Compound  Symmetry  Case  Theory  Remark  Result  measured
Ti2Hf2O7  C2/m  on the lattice of Lu2Hf2O7  LAK  -  theoretical band gap 0.60 eV  -
2H-gallium arsenide  -  +1.5% biaxial strain in the (11-20) plane  DFT-r2SCAN  -  mean electron effective mass 0.04 m_e  unstrained GaAs (zinc blende, F-43m): electron mass 0.067 m_e (literature value)
ordered Hf<sub>0.5</sub>Zr<sub>0.5</sub>Se<sub>1.75</sub>Te<sub>0.25</sub>  #6  -0.75% uniaxial strain along [100]  HSE06+D3  -  theoretical band gap 0.40 eV  -
germanium-III  -  +3% biaxial strain in the (100) plane  revPBE0  -  onset of strong absorption (10 per μm) 1.823 eV; reflectance at 589 nm 51.50 %; refractive index at 589 nm 5.994; extinction coefficient at 589 nm 0.717; refractive index at 193 nm 1.048; extinction coefficient at 193 nm 2.916  unstrained Ge (Fd-3m): refractive index 3.99 (298 K)
V<sub>5</sub>W<sub>2</sub>Cr  #139  -  DFT-r2SCAN  -  volume 13.6 Å³/atom  -
AgCuAl<sub>2</sub>S<sub>4</sub>  #121  -  DFT-PBEsol  -  theoretical smallest direct gap 1.298 eV  -
FeCo<sub>4</sub>Ni<sub>8</sub>  #12  at 6 GPa  SevenNet-l3i5 (machine-learned potential)  -  volume 10.5 Å³/atom  -
CaCuO<sub>2</sub>  #65  +1% uniaxial strain along [001]  DFT-HSE06  -  energy relative to the unstrained cell 0.724 meV/atom; uniaxial stress, positive in tension 1.924 GPa  -
LaHg<sub>2</sub>Al  #225  -  DFT (LDA)  -  volume 23.2 Å³/atom  -
TiMo3W2PtAl  Pm  -  DFT-HSE06  -  density of states within about 0.2 eV of the Fermi level 0.635 states/eV per atom  -
SbSe<sub>2</sub>  #12  started as C2  DFT (LDA)  doubtful: it includes the strain energy of another functional's geometry  energy relative to the C2/m structure 0.06 meV/atom  -
CsCl-type HfIr  -  -  DFT-r2SCAN  -  volume 17.4 Å³/atom  -